First-principles data

crystal & symmetry & system & functional & remark & result & expt. \\
\hline
Zr3GeO8 & I-42m & Mo substituting for Ge, 1 in 4 & HISS & doubtful: differences from other cells or methods may come from unequal k-meshes, smearings or other settings & maximum site-projected spin moment 1.218 Bohr magnetons & - \\
BaGdAuSe3 & Cmcm & - & hybrid DFT (HSE06) & - & maximum site-projected spin moment 6.860 Bohr magnetons & - \\
CoC4N6 & P42/mnm & - & hybrid DFT (HSE06) & - & maximum site-projected spin moment 2.697 Bohr magnetons; median energy of optical excitations 10.62 eV & CoC4N6 (Pnnm): ordered moment 2.67 μB (for Co, neutron powder diffraction) \\
MnTa2S4Se2 & P3m1 & substitutional vanadium on the Ta site (site 1 of 2), sublattice concentration 1/8 & DFT (r2SCAN) & not the ground state & maximum site-projected spin moment 3.360 Bohr magnetons & - \\